According to GGA-PBE, half-Heusler ZrCoBi (remark: doubtful) has a mean electronic dielectric constant ε∞ of 20.86 and a mean long-wavelength refractive index of 4.567.
At the WC level, the (11-20) surface of YAlO3 [R-3c] (5.3 Å film) shows an E_vac − E_VBM of 6.2 eV.
When SnO2 (rutile, P42/mnm) is measured, the ionisation energy is 8.5 eV. According to HSE06@PBE, the tin dioxide (0001) surface [P3221] (8.3 Å slab) has an E_vac − E_VBM of 8.8 eV.
At the HSE06@PBE level, the SnOS (001) surface [P213] (11.5 Å slab) shows an E_vac − E_CBM of 5.0 eV.
At the PET-OMat-S (machine-learned potential) level, a neutral Sn-on-Pb antisite (next to 4 S and 2 Se) in Pb2Sn4S3Se3 [Pm] (24-atom cell, from the pure elements) shows a formation energy of 0.2 eV.
According to GGA-PBEsol, the SnGe2Se3 (010) surface [Cm] (6.0 Å slab) has a surface energy of 0.4 J m⁻².
According to HSE, O substituting for F in CaFCl [P4/nmm] (under +0.75% of biaxial strain in the (001) plane, 25% O) has a calculated max. energy gap near EF of 4.881 eV, a calculated gap between the highest occupied and lowest unoccupied levels of 2.121 eV, a total magnetic moment per cell of 1 μB and a maximum spin magnetic moment on a single atom of 0.666 μB.
According to GGA-PBEsol, ordered InSb0.25As0.75 [Cm] (remark: doubtful: it includes the strain energy of another functional's geometry) has a ΔHf of -0.2 eV atom⁻¹.